| crystal | symmetry | system | theory | remark | result | lab value |
|---|---|---|---|---|---|---|
| Mg6Ga2N | Fm-3m | - | r²SCAN+SOC | - | formation energy per atom -0.3 eV per atom | - |
| InSbO2 | R-3m | - | HSE06 | - | atomic volume 16 Å3/atom | - |
| Sr2LiSi | Amm2 | in the unit cell of Sr2CuSi | LAK | - | average DOS within approximately ±0.2 eV of the Fermi level 0.680 states/eV per atom; mean Fermi velocity ⟨vF⟩ 2.693 10⁵ m/s | - |
| LuMn2Sb2 | P-3m1 | - | AM05+U | - | average DOS within approximately ±0.2 eV of the Fermi level 0.705 states/eV per atom; highest spin magnetic moment among all atomic sites 3.373 Bohr magnetons | - |
| Nb2S | P4/nmm | uniaxial strain ∥ [110]: +3% | r²SCAN+rVV10 | - | average DOS within approximately ±0.2 eV of the Fermi level 0.620 states/eV per atom; energy difference ΔE with respect to the unstrained lattice 12.42 meV/atom; uniaxial stress σ (positive in tension) 7.591 GPa | - |
| PbRu2O6 | P-31m | - | SevenNet-l3i5 (machine-learned potential) | - | bulk modulus B0 73 GPa | - |
| CdAs2 | I4122 | uniaxial strain ∥ [001]: +0.8% | LDA | - | theoretical direct band gap 0.779 eV | - |
| La2O3 | Pnma | - | r²SCAN | - | atomic volume 16 Å3/atom | La2O3 (Ia-3): volume = 18.62 Å³/atom (diffraction) |
| BaZnSi | P63/mmc | - | MACE-MPA-0 (machine-learned potential) | without LO-TO splitting | highest-frequency Γ mode without LO–TO splitting 214 1/cm | - |
| MgZn2S3 | P3m1 | in the unit cell of MgCd2S3 | PBEsol | without LO-TO splitting | highest-frequency Γ mode without LO–TO splitting 323 1/cm | - |
| HfV2SSe5 | P3m1 | - | HSE06+D3(BJ) | doubtful: it includes the strain energy of another functional's geometry | formation energy per atom -1.1 eV per atom | - |
| CdSnGeZnO4 | Pm | - | HSE06 | - | mean interatomic distance between tin and its 3 nearest neighbouring atoms 2.037 Å; mean interatomic distance between germanium and its 3 nearest neighbouring atoms 1.945 Å | - |
| Te | P41 | - | rVV10 | - | atomic volume 36 Å3/atom | Te (P3121): volume = 34.00 Å³/atom (diffraction) |
| rhombohedral Bi | R-3m | +1.6% biaxial strain in the (11-20) plane, other dimensions held | r²SCAN | - | average DOS within approximately ±0.2 eV of the Fermi level 0.078 states/eV per atom; energy difference ΔE with respect to the unstrained lattice 3.688 meV/atom; mean in-plane stress (negative in compression) 0.977 GPa | - |
| SnGe5S2Te4 | Cm | uniaxial strain ∥ [100]: +2% | r²SCAN | - | energy difference ΔE with respect to the unstrained lattice 1.167 meV/atom; uniaxial stress σ (positive in tension) 0.663 GPa | - |
| CaMn2P2 | P-3m1 | uniaxial strain ∥ [0001]: -0.75% | HSE06 | doubtful; without LO-TO splitting | highest-frequency Γ mode without LO–TO splitting 277 1/cm | - |